Computed values

rhombohedral iron cobalt silicide FeCo3Si4 [R3], neutral silicon on the iron site, supercell of 32 atoms / r2SCAN / density of states within about 0.4 eV of the Fermi level 0.350 states/eV per atom / net spin moment of the cell 0.000 μB / largest spin moment on one atom 0.000 μB
L12 Fe3Ga / AM05 / density of states within about 0.4 eV of the Fermi level 0.702 states/eV per atom / spin polarisation near the Fermi level -21.31 % / largest spin moment on one atom 2.318 μB [measured: Fe3Ga (Fm-3m): ordered moment = 2.5 μB (for Fe)]